Benchmark for TbH2 (Fm-3m)

Formation energy: calculated: r²SCAN -0.804 eV/atom; GGA-PBE -0.687 eV/atom | measured: -50.9 kcal/mol, or -0.736 eV/atom (formation enthalpy, from dissociation pressures)
Volume: calculated: r²SCAN 11.86 Å³/atom; GGA-PBE 12.01 Å³/atom | measured: 12.03 Å³/atom (diffraction)
Density: calculated: GGA-PBE 7.41 g/cm³; r²SCAN 7.49 g/cm³ | measured: 7.4 g/cm³ (fluorite)